Computed values

When ZnAs2 (P21/c) is measured, the band gap is 1.05 eV (monoclinic, exciton optical spectroscopy). Within HLE17, zinc diarsenide [P2₁/c] (geometry optimized with r2SCAN) is found to have a theoretical minimum direct energy gap of 0.66 eV.

In the lab, V2AlC (P63/mmc) shows a formation enthalpy of -188 kJ/mol (give or take 0.037, at 298 K, from a reaction's equilibrium temperature). V2AlC MAX phase [P63/mmc] was studied in r2SCAN+D3, where its formation energy per atom equals -0.6 eV/atom.